Simulation summary

Sm$_{4}$GaSbS$_{9}$ (#41) by vdW-DF-cx => volume 22.2 Å³ per atom; vs expt.: volume 22.52 Å³/atom (293 K, diffraction)
rock-salt EuTe (#225) by vdW-DF2 => bulk modulus 31 GPa; vs expt.: bulk modulus 40 GPa (298 K)
alpha-Al$_{2}$O$_{3}$ (#167) by BLYP => calculated least direct gap 5.89 eV; vs expt.: band gap 8.7 eV (α, single crystal)
BiMg$_{2}$VO$_{6}$ (#62) by r2SCAN, corrected for spin-orbit coupling => formation energy -2.44 eV per atom
EuMg2Sb2 (P-3m1) by revPBE => spin moment of Eu 6.89 μB
ZnWO4 (P2/c) by LAK => lattice constant a 4.709 Å, lattice constant b 5.794 Å, lattice constant c 4.940 Å, cell angle β 90.74 degrees; vs expt.: a = 4.698, b = 5.722, c = 4.928 Å (powder XRD, on the paper's own axes)
orthorhombic BiTaO$_{4}$ by LDA => formation energy -2.53 eV per atom
pyrite-type RuS2 (Pa-3) by r2SCAN => calculated band gap 0.88 eV; vs expt.: band gap 1.3 eV (pyrite, indirect, approximate, optical absorption)
NaB$_{15}$ (#74), HSE06-optimized structure by G0W0 from HSE06 => calculated band gap 0.87 eV
Ti3GeC2 (P63/mmc) by LDA => lattice constant a 3.041 Å, lattice constant c 17.542 Å; vs expt.: a = 3.09, c = 17.76 Å
Cs2W3O9(TeO3) (P63) by revTPSS, Reuss's bound, as under hydrostatic pressure => bulk modulus 36 GPa
Zn$_{2}$In$_{2}$S$_{5}$ (#160) by PBE0 => formation energy -0.74 eV per atom
CsCl-type TmCd (Pm-3m) by PBE0 => bulk modulus 64 GPa
double perovskite Ba$_{2}$NiWO$_{6}$ by B3LYP => calculated band gap 4.86 eV; vs expt.: band gap 3.2 eV (powder, UV-visible diffuse reflectance)
C15 ZrV$_{2}$ (#227) by vdW-DF2 => spin moment of V 0.00 μB
Y3Fe5O12 (Ia-3d) by HSE06+D3 => static dielectric constant 15.7; vs expt.: static permittivity 15.4 (garnet, 298 K, at 10 GHz, commercial ceramic, slight porosity)